Calculated properties

As measured, VZn3 (Pm-3m) has a volume of 14.24 Å³/atom (diffraction). According to DFT-PBEsol, VZn3 (space group Pm-3m) has a volume per atom of 13.3 Å³ per atom.

At the hybrid DFT (HSE06) level, quaternary Heusler MnCoNiSn (space group F-43m) shows a volume per atom of 14.1 Å³ per atom.

According to DFT-PBEsol, Hg2Cd2Se3Te (space group P-4m2) has a volume per atom of 29.9 Å³ per atom.

At the MACE-MPA-0 (machine-learned potential) level, LaGaSe2 (space group P21) (+2% biaxial strain in the (001) plane) shows a volume per atom of 26.3 Å³ per atom.

At the HISS level, C3GeSi6 (space group R3m) shows a volume per atom of 13.8 Å³ per atom.

According to DFT-PBEsol, CsRbH2I4 (space group I422) has a volume per atom of 38.8 Å³ per atom.

In the lab, Ti (P63/mmc) shows a volume of 17.66 Å³/atom (diffraction). At the SCAN+rVV10 level, α-Ti shows a volume per atom of 17.1 Å³ per atom.

According to DFT-PBEsol, Ta4CP2N (space group P-3m1) has a volume per atom of 13.1 Å³ per atom.

According to DFT-PBEsol, Bi4As2SeS3 (space group Cm) has a volume per atom of 25.3 Å³ per atom.

According to DFT (r2SCAN), D022 NbAl3 (biaxial ε_∥ = -1.6%, (110) plane) has a volume per atom of 15.3 Å³ per atom.

According to PET-OMat-S (machine-learned potential), ScZrCu6 (space group P4/mmm) has a volume per atom of 15.0 Å³ per atom.

According to BLYP, CsTlIn2Br4 (space group P2/m) has a volume per atom of 44.5 Å³ per atom.

Experimentally, SrAuSn (Pnma) has a volume of 25.91 Å³/atom (diffraction). According to DFT (LDA), SrAuSn (space group P63/mmc) (remark: doubtful: it relaxed to a cell whose proportions differ from the given one's by over 8%) has a volume per atom of 25.4 Å³ per atom.

At the r2SCAN+SOC level, SrMgGa4 (space group P6/mmm) shows a volume per atom of 21.3 Å³ per atom.

According to DFT-PBEsol, Na4H4TeS3 (space group P1) has a volume per atom of 17.6 Å³ per atom.

According to DFT-PBEsol, Cs2SrF4 (space group I4/mmm) has a volume per atom of 23.4 Å³ per atom.

According to DFT-PBEsol, W5TaN6 (space group P3m1) has a volume per atom of 11.7 Å³ per atom.

According to PET-MAD-S 1.6 (machine-learned potential), Sc3ZrSb2 (space group P-4m2) has a volume per atom of 23.4 Å³ per atom.

According to hybrid DFT (HSE06), Pb2SbI (space group R-3m) has a volume per atom of 36.2 Å³ per atom.

In experiments on LaNbO4 (C2/c), the volume is 13.85 Å³/atom (diffraction). At the SevenNet-0 (machine-learned potential) level, LaNbO4 (space group Cmc2_1) shows a volume per atom of 14.2 Å³ per atom.

According to PET-OMat-S (machine-learned potential), Cd2HgMgS4 (space group Pmm2) has a volume per atom of 25.5 Å³ per atom.

Measurements on PtS2 (P-3m1) find a volume of 18.26 Å³/atom (diffraction). At the r2SCAN+D3(BJ) level, 1T-PtS2 (space group P-3m1) shows a volume per atom of 18.5 Å³ per atom.

At the optB88-vdW level, Hf2B (space group R3m) shows a volume per atom of 16.2 Å³ per atom.

At the PBEsol+D3(BJ)+U level, MgZnO2 (space group Cmmm) (biaxial ε_∥ = +1%, (001) plane) shows a volume per atom of 11.9 Å³ per atom.